Relaxed structures from a DFT study of Au on Hf's site in HfS2 (P-3m1)

They can include metastable forms and reference structures, such as a clean host or a free molecule. Learned potentials proposed many of the starting structures, and made any amorphous part.

A periodic cell (AuHf17S36, net moment 1 μB), relaxed in HSE06 with forces of up to 0.11 eV/Å left:
54
Lattice="10.8913 0 0 5.4457 9.4321 0 0 0 11.7602" pbc="T T T"
Au 0.003 0 0
Hf 5.434 3.12 0.016
Hf 9.054 9.422 0.003
Hf 12.672 3.149 0.102
Hf 9.095 3.168 0.099
S 5.45 5.252 1.386
S 9.059 5.307 1.429
S 12.741 5.302 1.42
S 7.169 8.394 1.362
S 10.898 8.394 1.427
S 14.624 8.412 1.364
S 3.636 2.071 1.458
S 7.252 2.08 1.458
S 10.884 2.209 1.565
S 5.45 1.052 4.447
S 5.448 7.336 4.449
S 9.075 7.342 4.441
S 12.713 7.343 4.439
S 1.822 1.045 4.452
S 9.074 1.046 4.452
S 3.639 4.19 4.455
S 7.259 4.188 4.453
S 10.894 4.192 4.451
Hf 0.002 0.001 5.88
Hf 3.639 0.001 5.88
Hf 7.259 0.001 5.88
Hf 1.82 3.14 5.883
Hf 5.449 3.137 5.889
Hf 9.076 3.141 5.883
Hf 3.632 6.292 5.878
Hf 7.263 6.289 5.877
Hf 10.896 6.297 5.872
S 3.631 2.091 7.321
S 7.266 2.09 7.322
S 10.893 2.098 7.31
S 5.447 5.24 7.312
S 9.084 5.243 7.305
S 12.705 5.243 7.305
S 7.268 8.386 7.306
S 10.894 8.383 7.313
S 14.52 8.387 7.308
S 5.459 7.224 10.195
S 5.445 1.038 10.331
S 3.603 4.13 10.341
S 7.283 4.125 10.332
S 9.092 7.354 10.303
S 12.706 7.362 10.303
S 1.719 1.021 10.396
S 9.174 1.038 10.397
S 10.893 4.18 10.373
Hf 3.671 6.284 11.658
Hf 7.249 6.264 11.661
Hf 10.909 6.311 11.745
Hf 7.289 0.012 11.757

A periodic cell (AuHf17S36, charge -1), relaxed in HSE06:
54
Lattice="10.8913 0 0 5.4457 9.4321 0 0 0 11.7602" pbc="T T T"
Hf 10.915 6.308 0.013
Hf 9.015 9.424 0.004
Hf 9.132 3.184 0.229
Hf 12.634 3.158 0.225
S 5.452 5.261 1.332
S 7.154 8.35 1.311
S 14.641 8.37 1.313
S 9.011 5.385 1.418
S 12.791 5.375 1.409
S 10.897 8.407 1.416
S 3.662 2.064 1.481
S 7.229 2.066 1.48
S 10.887 2.44 1.736
S 5.446 1.043 4.446
S 3.625 4.185 4.443
S 7.271 4.188 4.447
S 5.446 7.337 4.445
S 9.087 7.338 4.447
S 12.702 7.34 4.45
S 1.819 1.057 4.456
S 9.081 1.053 4.461
S 10.895 4.2 4.478
Hf 0.007 -0.001 5.88
Hf 7.264 0.001 5.881
Hf 1.819 3.148 5.894
Hf 5.446 3.14 5.867
Hf 9.079 3.148 5.896
Hf 3.632 6.283 5.865
Hf 7.265 6.29 5.864
Hf 10.893 6.292 5.894
Hf 9.075 9.43 5.879
S 3.639 2.091 7.311
S 7.256 2.096 7.312
S 10.895 2.095 7.314
S 5.449 5.233 7.281
S 9.069 5.248 7.315
S 12.716 5.246 7.316
S 7.264 8.379 7.305
S 10.891 8.389 7.315
S 14.527 8.378 7.3
S 5.457 6.991 10.022
S 5.446 1.027 10.341
S 7.332 4.045 10.341
S 9.113 7.37 10.286
S 12.683 7.373 10.284
S 1.702 1.063 10.442
S 9.191 1.083 10.446
S 3.555 4.056 10.351
S 10.891 4.168 10.43
Hf 7.208 6.244 11.53
Hf 3.712 6.272 11.535
Hf 5.429 3.121 11.748
Au 0.004 0.001 11.759
Hf 7.327 0.018 11.756

A periodic cell (AuHf17S36, charge -3), relaxed in HSE06:
54
Lattice="10.8913 0 0 5.4457 9.4321 0 0 0 11.7602" pbc="T T T"
Hf 12.624 3.008 0.006
Hf 10.908 6.299 0.041
Hf 8.917 9.428 0.01
Au 0.609 0.357 1.258
S 9.039 5.219 1.315
S 7.25 2.123 1.374
S 5.462 5.213 1.375
S 12.729 5.242 1.379
S 10.906 8.405 1.379
S 14.5 8.369 1.431
S 3.65 2.105 1.457
S 10.746 2.519 1.587
S 7.547 8.05 1.588
S 1.799 1.04 4.479
S 5.428 1.035 4.457
S 9.069 1.041 4.462
S 3.61 4.186 4.458
S 7.251 4.186 4.46
S 10.881 4.193 4.484
S 5.431 7.332 4.462
S 9.073 7.327 4.483
S 12.686 7.325 4.458
Hf 5.428 3.133 5.888
Hf 9.063 3.134 5.896
Hf 12.695 3.14 5.903
Hf 7.245 6.282 5.89
Hf 10.885 6.283 5.907
Hf 14.508 6.284 5.884
Hf 9.063 9.424 5.903
Hf 12.697 9.422 5.879
Hf 16.32 9.423 5.909
S 3.621 2.091 7.323
S 7.241 2.083 7.311
S 10.876 2.086 7.326
S 5.426 5.23 7.31
S 9.054 5.229 7.324
S 12.704 5.233 7.329
S 7.246 8.375 7.325
S 10.887 8.385 7.325
S 14.501 8.372 7.319
S 8.996 1.085 10.25
S 7.199 4.156 10.229
S 5.438 7.243 10.249
S 1.91 1.1 10.251
S 10.916 4.198 10.28
S 12.698 7.331 10.296
S 9.092 7.354 10.281
S 5.412 0.99 10.356
S 3.568 4.189 10.354
Hf 9.042 3.084 11.586
Hf 7.192 6.289 11.589
Hf 7.378 0.007 11.734
Hf 5.377 3.102 11.67
Hf 3.695 6.384 11.734

A periodic cell (AuHf17S36, charge +1), relaxed in DD-RSH-CAM:
54
Lattice="10.8913 0 0 5.4457 9.4321 0 0 0 11.7602" pbc="T T T"
Hf 5.44 3.126 0.044
Hf 3.627 6.272 -0.001
S 10.88 1.993 1.395
S 3.606 2.073 1.431
S 7.276 2.083 1.439
S 5.448 5.244 1.432
S 9.094 5.239 1.435
S 12.696 5.238 1.426
S 7.169 8.413 1.403
S 10.892 8.372 1.424
S 14.608 8.425 1.409
S 1.826 1.053 4.444
S 9.085 1.052 4.445
S 10.903 4.186 4.43
S 5.455 7.342 4.447
S 9.076 7.349 4.433
S 12.727 7.347 4.43
S 5.456 1.065 4.454
S 3.649 4.193 4.455
S 7.26 4.192 4.458
Hf 0.011 0.007 5.879
Hf 3.638 0.009 5.88
Hf 7.272 0.008 5.879
Hf 1.826 3.145 5.879
Hf 5.451 3.148 5.905
Hf 9.088 3.147 5.879
Hf 3.641 6.296 5.881
Hf 7.268 6.296 5.883
Hf 10.903 6.294 5.856
S 3.63 2.097 7.333
S 7.279 2.096 7.33
S 10.903 2.103 7.314
S 9.095 5.249 7.303
S 12.708 5.248 7.304
S 5.455 5.255 7.332
S 7.273 8.392 7.314
S 10.9 8.38 7.304
S 14.53 8.39 7.312
S 5.441 1.041 10.332
S 3.639 4.18 10.333
S 7.243 4.176 10.324
S 10.887 4.175 10.319
S 9.066 7.333 10.313
S 12.725 7.342 10.323
S 1.723 0.991 10.352
S 9.165 1.004 10.355
S 5.456 7.418 10.36
Hf 10.895 6.288 11.712
Hf 9.062 3.161 11.759
Hf 12.705 3.152 11.757
Hf 7.28 6.258 11.757
Au 5.443 9.422 11.759
Hf 9.08 9.415 11.757
Hf 12.699 9.431 11.759

A periodic cell (AuHf17S36, net moment 1 μB), relaxed in DD-RSH-CAM:
54
Lattice="10.8913 0 0 5.4457 9.4321 0 0 0 11.7602" pbc="T T T"
Au 0.003 0 0
Hf 5.434 3.123 0.015
Hf 9.051 9.422 0.003
Hf 12.672 3.149 0.102
Hf 9.094 3.169 0.099
S 5.45 5.254 1.39
S 9.059 5.308 1.433
S 12.742 5.302 1.423
S 7.171 8.391 1.366
S 10.898 8.393 1.429
S 14.622 8.409 1.367
S 3.637 2.072 1.46
S 7.251 2.08 1.46
S 10.884 2.216 1.574
S 1.821 1.047 4.449
S 9.075 1.047 4.448
S 5.449 1.052 4.446
S 7.259 4.188 4.45
S 10.894 4.19 4.446
S 5.448 7.336 4.445
S 9.075 7.341 4.438
S 12.713 7.342 4.436
S 3.638 4.19 4.451
Hf 0.002 0 5.88
Hf 3.636 0.001 5.88
Hf 7.261 0.001 5.88
Hf 1.819 3.141 5.883
Hf 5.448 3.139 5.889
Hf 9.077 3.141 5.883
Hf 3.633 6.292 5.877
Hf 7.263 6.289 5.877
Hf 10.896 6.294 5.871
S 3.631 2.092 7.325
S 7.266 2.091 7.324
S 10.894 2.097 7.314
S 5.447 5.241 7.316
S 9.083 5.243 7.309
S 12.706 5.243 7.309
S 7.267 8.385 7.31
S 10.894 8.382 7.314
S 14.521 8.386 7.312
S 5.459 7.216 10.185
S 5.445 1.039 10.33
S 3.602 4.13 10.337
S 7.284 4.124 10.327
S 9.092 7.353 10.3
S 12.706 7.361 10.3
S 1.721 1.023 10.392
S 9.172 1.041 10.394
S 10.893 4.178 10.369
Hf 3.671 6.284 11.658
Hf 7.249 6.263 11.661
Hf 10.909 6.308 11.745
Hf 7.292 0.011 11.757

A periodic cell (AuHf17S36, charge -1), relaxed in DD-RSH-CAM:
54
Lattice="10.8913 0 0 5.4457 9.4321 0 0 0 11.7602" pbc="T T T"
Hf 10.915 6.307 0.014
Hf 9.015 9.423 0.004
Hf 9.129 3.184 0.23
Hf 12.636 3.158 0.225
S 5.452 5.263 1.334
S 7.157 8.348 1.315
S 14.638 8.369 1.318
S 9.01 5.385 1.423
S 12.791 5.375 1.414
S 10.898 8.407 1.421
S 3.664 2.064 1.485
S 7.227 2.066 1.485
S 10.887 2.438 1.739
S 5.446 1.042 4.442
S 3.624 4.184 4.438
S 7.271 4.188 4.442
S 5.447 7.337 4.441
S 9.088 7.338 4.442
S 12.701 7.339 4.445
S 1.819 1.058 4.453
S 9.081 1.054 4.457
S 10.894 4.199 4.473
Hf 0.007 -0.001 5.88
Hf 7.264 0.001 5.881
Hf 1.818 3.149 5.895
Hf 5.447 3.141 5.866
Hf 9.079 3.149 5.897
Hf 3.631 6.282 5.864
Hf 7.265 6.289 5.864
Hf 10.893 6.291 5.894
Hf 9.074 9.43 5.88
S 3.639 2.091 7.315
S 7.256 2.096 7.316
S 10.895 2.094 7.319
S 5.45 5.234 7.285
S 9.069 5.249 7.321
S 12.716 5.247 7.321
S 7.265 8.378 7.309
S 10.891 8.388 7.319
S 14.526 8.377 7.304
S 5.457 6.993 10.019
S 5.446 1.027 10.335
S 7.332 4.045 10.336
S 3.555 4.056 10.346
S 9.116 7.37 10.281
S 12.68 7.373 10.279
S 1.704 1.064 10.438
S 9.188 1.084 10.441
S 10.891 4.166 10.428
Hf 7.212 6.245 11.53
Hf 3.71 6.273 11.535
Hf 5.429 3.122 11.747
Au 0.004 0.001 11.759
Hf 7.327 0.018 11.756

A periodic cell (AuHf17S36, charge -3), relaxed in DD-RSH-CAM:
54
Lattice="10.8913 0 0 5.4457 9.4321 0 0 0 11.7602" pbc="T T T"
Hf 12.624 3.015 0.001
Hf 10.907 6.298 0.042
Hf 8.923 9.425 0.006
Au 0.594 0.349 1.264
S 9.038 5.219 1.318
S 7.251 2.123 1.376
S 5.463 5.214 1.378
S 12.73 5.241 1.382
S 10.906 8.405 1.382
S 14.483 8.359 1.441
S 3.646 2.103 1.455
S 10.75 2.53 1.588
S 7.558 8.048 1.589
S 1.799 1.04 4.476
S 5.427 1.036 4.454
S 9.07 1.041 4.459
S 3.61 4.184 4.455
S 7.251 4.186 4.457
S 10.881 4.192 4.481
S 5.431 7.334 4.459
S 9.072 7.327 4.479
S 12.686 7.325 4.455
Hf 5.429 3.133 5.889
Hf 9.063 3.134 5.896
Hf 12.695 3.139 5.904
Hf 7.246 6.282 5.89
Hf 10.884 6.283 5.906
Hf 14.508 6.284 5.883
Hf 9.063 9.424 5.904
Hf 12.697 9.423 5.878
Hf 16.321 9.423 5.91
S 3.621 2.091 7.328
S 7.242 2.083 7.315
S 10.877 2.086 7.33
S 5.427 5.231 7.314
S 9.054 5.229 7.327
S 12.704 5.233 7.332
S 7.246 8.374 7.329
S 10.887 8.386 7.329
S 14.501 8.373 7.321
S 9 1.082 10.249
S 7.201 4.157 10.226
S 5.437 7.248 10.248
S 1.904 1.097 10.255
S 3.57 4.189 10.348
S 10.916 4.201 10.274
S 12.698 7.33 10.294
S 9.095 7.352 10.276
S 5.413 0.992 10.351
Hf 9.045 3.084 11.586
Hf 7.194 6.291 11.589
Hf 7.377 0.007 11.734
Hf 5.38 3.105 11.669
Hf 3.695 6.382 11.734
